At the r²SCAN level, the (010) facet of orthorhombic MnNi5 (space group Cmmm) (20.9 Å film) shows a magnetic moment per atom of 1.2 Bohr magnetons per atom.
In the lab, KF (Fm-3m) shows a band gap of 10.8 eV. At the HSE level, cubic potassium fluoride (KF) (space group Pm-3m) shows a theoretical E_g of 8.6 eV.
According to GGA-PBEsol, neutral V_Al (site 1 of 2) in trigonal In2AlN3 (space group P3m1) (36-atom cell) (remark: doubtful: the moment doesn't fit the electron count, so bands are partly filled on this k-mesh) has a net spin magnetization integrated over the cell of 1.503 μB and a maximum spin magnetic moment on a single atom of 0.444 μB.
At the HSE level, the (11-20) facet of rhombohedral In5N3P2 (space group R3m) (5.6 Å film) shows a theoretical E_g of 1.2 eV.
At the HSE03 level, the (11-20) facet of rhombohedral Sc4Pd2NiZn (space group R-3m) (9.2 Å film) shows a near-Fermi-level density of states (DOS, window half-width ≈ 0.2 eV) of 0.730 states/eV per atom.
At the PET-MAD-S 1.6 (machine-learned potential) level, Zr4PtCu (space group I422) shows a V/N of 20 A^3/atom.
According to PET-OMat-S (machine-learned potential), monoclinic Cu2GeSSe2 (space group Cm) has a V/N of 21 A^3/atom.
According to HSE, monoclinic iridium(III) iodide (IrI3) (space group C2/m) has a harmonic mean of the directional hole effective masses of 1.554 m_0.
According to LDA, a neutral Nb-on-W antisite in LiNbWO6 (space group P-421m) (36-atom cell, from the pure elements) (remark: doubtful: it includes the strain energy of another functional's geometry) has an E_form of 0.6 eV.
According to TASK, Cl substituting for O (site 5 of 7) in SrV2P4O14 (space group P-1) (1 in 28) has a theoretical largest gap near E_F of 1.638 eV and a theoretical energy gap between occupied and unoccupied states of 0.000 eV.
According to HISS, Fe_Nb in tetragonal Ta2NbO6 (space group P42/mnm) (1 in 4) has a net spin magnetization integrated over the cell of 3 μB and a maximum spin magnetic moment on a single atom of 3.654 μB.
According to r²SCAN, neutral V_Fe (site 4 of 4) in cubic Fe15Si (space group Pm-3m) (32-atom cell) has a near-Fermi-level density of states (DOS, window half-width ≈ 0.4 eV) of 0.615 states/eV per atom, a spin polarization near E_F of -46.55 %, a net spin magnetization integrated over the cell of 75.38 μB and a maximum spin magnetic moment on a single atom of 2.944 μB.
According to r²SCAN, a thin (100)-oriented layer of CaAu2In2 (about 9 Å thick (on the ordered crystal's own axes), with Si for the outermost In) has a vacuum work function of 3.7 eV.
At the SevenNet-0 (machine-learned potential) level, orthorhombic Sc2Mn3Zn4 (space group Fmmm) shows a V/N of 15 A^3/atom.
According to r²SCAN, C_N in cubic Ta3Zn2N (space group P4132) (1 in 4) has a lattice parameter a of 6.967 Å, an average nearest-neighbor distance at the 6-coordinate dopant site of 2.182 Å and a change in average atomic volume of 0.670 %.
According to r²SCAN, S substituting for Cl in Cs2OsO2Cl4 (space group I4/mmm) (6.25% S) has a net spin magnetization integrated over the cell of 1 μB and a maximum spin magnetic moment on a single atom of 0.403 μB.
According to N12, Pd_Au in orthorhombic Ba2AuSn3 (space group Fmmm) (1 in 4) has a near-Fermi-level density of states (DOS, window half-width ≈ 0.4 eV) of 0.471 states/eV per atom.
In experiments on LaNbO4 (monoclinic fergusonite, C2/c), the band gap is 4.35 eV (powder, UV-vis diffuse reflectance). According to HSE, LaNbO4 (space group I41/a) has a theoretical largest gap near E_F of 5.883 eV and a theoretical energy gap between occupied and unoccupied states of 5.883 eV.
According to GGA-PBEsol, the (010) facet of orthorhombic Ru2CuAl3 (space group Cmmm) (6.2 Å film) has a vacuum work function of 4.8 eV.
At the HSE level, monoclinic ordered Ba0.5Sr0.5AlNbO5 (space group C2) shows a mass density of 4.760 g/cc, an average nearest-neighbor distance ⟨d_NN⟩ of 1.912 Å, a lattice parameter a of 6.968 Å, a b-axis length of 9.213 Å, a c lattice constant of 7.477 Å and a lattice angle β of the conventional cell of 114.8 °.
At the LDA level, Mg3BN3 (space group P4/mmm) shows a theoretical largest gap near E_F of 0.218 eV and a theoretical energy gap between occupied and unoccupied states of 0.218 eV.
According to r²SCAN, neutral Ni_Sn in orthorhombic FeNiSnO4 (space group Imma) (28-atom cell) (remark: doubtful: the run may have ended in a false, metastable or unconverged electronic or spin state) has a net spin magnetization integrated over the cell of 12 μB.
At the HSE level, neutral V_In (site 4 of 5) in orthorhombic ordered InP0.2As0.2Sb0.6 (space group Imm2) (30-atom cell) shows a theoretical energy gap between occupied and unoccupied states of 0.000 eV.
According to HSE, Cd_Ga in tetragonal Ga2SnTe (space group I-42d) (25% Cd) has a theoretical energy gap between occupied and unoccupied states of 0.000 eV.
At the PET-OMat-S (machine-learned potential) level, the (11-20) surface of RuCo3Cu (space group R3m) (7.6 Å film) shows a surface formation energy of 2.2 J m-2.
According to LC-ωPBE, trigonal ordered Sn0.4375Ge0.5625 (space group P3m1) has a theoretical largest gap near E_F of 0.299 eV and a theoretical energy gap between occupied and unoccupied states of 0.299 eV.
At the sX-LDA level, a 2D slab of monoclinic Hf2SnS4Se2 (space group Cm) (2 layers) (remark: doubtful) shows an electron affinity (EA) of 5.6 eV.
According to r²SCAN, Ir_Nb in orthorhombic NbVO5 (space group Pnma) (1 in 4) has a net spin magnetization integrated over the cell of 2 μB and a maximum spin magnetic moment on a single atom of 0.843 μB.
At the GGA-PBEsol level, rhombohedral Nb7Rh6 (space group R-3m) shows a V/N of 16 A^3/atom.
At the HSE level, monoclinic nickel monosilicide (NiSi) (space group C2/m) shows a near-Fermi-level density of states (DOS, window half-width ≈ 0.2 eV) of 0.227 states/eV per atom and a mean Fermi speed of 8.911 10⁵ m/s.
At the rev-vdW-DF2 level, As_P in orthorhombic Ba5SbP2 (space group Fmmm) (1 in 8) shows a near-Fermi-level density of states (DOS, window half-width ≈ 0.4 eV) of 0.540 states/eV per atom.
At the HSE level, neutral V_Sb (4-fold site) in tetragonal Sr2Rh4NiSb3 (space group P-4m2) (30-atom cell, from the pure elements) (remark: doubtful: it includes the strain energy of another functional's geometry) shows an E_form of 2.8 eV.